DFT results

formula, space group, system, experiment, functional, remark, result
CaCd2As2, "I4/mmm, tetragonal", -, CaCd2As2 (P-3m1): volume = 23.99 Å³/atom (diffraction), PBEsol, -, volume 23.0 Å^3/atom
AlZn3, "R-3m, rhombohedral", (0001)-plane biaxial strain: -1.5%, -, r²SCAN, "doubtful: the k-mesh, or the interpolation on it, may be too coarse", total energy per atom referenced to zero strain 1.073 meV atom⁻¹; average in-plane stress (tensile positive) -0.261 GPa
antifluorite Rb2O, -, -, -, r²SCAN, -, computed bandgap 1.80 eV
zinc blende GaN, "F-43m, cubic", +3% [111] uniaxial strain, "unstrained GaN (zincblende, F-43m): a = 4.5 Å (298 K), density = 6.095 g/cm³", r²SCAN, -, a 4.538 angstrom; ρ_calc 5.957 g/cm^3; mean NN distance 1.958 angstrom; d_min(Ga–first shell) 1.958 angstrom; longest Ga–X distance (X = first-shell neighbor) 1.986 angstrom; strain averaged over the two transverse directions -0.477 %
Rb2AuBr3Cl, "Amm2, orthorhombic", -, -, LDA, doubtful: it includes the strain energy of another functional's geometry, enthalpy of formation -1.33 eV/atom
Cr2MoMn, "R-3m, rhombohedral", -, -, MACE-MPA-0 (machine-learned potential), -, Voigt–Reuss–Hill shear modulus 102.8 GPa; E_Hill 267.2 GPa; highest phonon frequency at q = 0 for the cell used in the calculation 266.9 1/cm; Poisson's ratio from the Hill-averaged bulk and shear moduli 0.299; longitudinal wave speed c_L in a polycrystal 6.646 km s⁻¹; isotropic aggregate V_S 3.559 km s⁻¹
Ti3NbAl4, "Pm, monoclinic", -, -, AM05, doubtful: it includes the strain energy of another functional's geometry, enthalpy of formation -0.36 eV/atom
RuPt2Au, "P4/mmm, tetragonal", -, -, LDA, -, computed bandgap 0.00 eV
NaICl6, "R-3, rhombohedral", -, -, HSE06, -, effective mass of electrons 2.46 mₑ
ScZrRuRh, "P4mm, tetragonal", -, -, PBEsol, without LO-TO splitting, maximum zone-center phonon frequency (no LO-TO splitting) 309 1/cm
NbO, "Pm-3m, cubic", "uniaxial strain ∥ [111]: +1%, transverse dimensions constant", -, PBEsol+DMFT, -, largest lasting magnetic moment of any d shell in the paramagnetic regime 0.109 μB; largest instantaneous d-electron local moment 1.583 μB; m*/m_band 1.133
WP2, "C2/m, monoclinic", -1.5% [100] uniaxial strain, -, r²SCAN, -, longest P–X distance (X = first-shell neighbor) 2.724 angstrom; strain averaged over the two transverse directions 0.314 %
chalcopyrite ZnSnP2, "I-42d, tetragonal", -, -, r²SCAN, -, volume 22.6 Å^3/atom
Ca3S2Te, "P-3m1, trigonal", (0001)-plane biaxial strain: -2.25%, -, r²SCAN, without LO-TO splitting, maximum zone-center phonon frequency (no LO-TO splitting) 308 1/cm
ScGaAl2N4, "P3m1, trigonal", -, -, PET-OMat-S (machine-learned potential), without LO-TO splitting, maximum zone-center phonon frequency (no LO-TO splitting) 751 1/cm
MoB, I41/amd, +0.8% biaxial strain in the (100) plane, -, MACE-MPA-0 (machine-learned potential), without LO-TO splitting, maximum zone-center phonon frequency (no LO-TO splitting) 644 1/cm
Na2InAlSe3S, "P1, triclinic", -, -, PBEsol, -, bulk modulus 27 GPa
BeCdSnSiP4, I-4, -, -, PET-MAD-S 1.6 (machine-learned potential), -, enthalpy of formation -0.24 eV/atom
CuCl3, "C2/m, monoclinic", -1.2% [001] uniaxial strain, -, rVV10, -, magnetization M 0.00 Bohr magnetons per atom
CaY3, "Pmm2, orthorhombic", -, -, PBEsol, -, λ_ep 0.600; electron mean free path λ (300 K) 1.709 nm
Sc3VO4Br4, Fmm2, -, -, rVV10, -, directional harmonic mean hole mass ⟨1/m_h*⟩⁻¹ 5.802 mₑ
Ca5NbO6, "C2/m, monoclinic", -, -, r²SCAN, "doubtful: a missing or small moment may come from starting with too little spin, or none", mean density of states in a window of roughly ±0.4 eV centred on E_F 0.507 states/eV per atom
LaNiO2, "P4/mmm, tetragonal", -, "a = 3.958, c = 3.363 Å (infinite-layer tetragonal, 300 K, powder XRD)", r²SCAN, -, a 3.942 angstrom; length of lattice vector c 3.379 angstrom; ρ_calc 7.259 g/cm^3; mean NN distance 2.127 angstrom; average distance between O and its 2 nearest neighbours 1.971 angstrom
LiCuIn2Te4, "I-42m, tetragonal", -, -, HSE06, -, computed bandgap 1.19 eV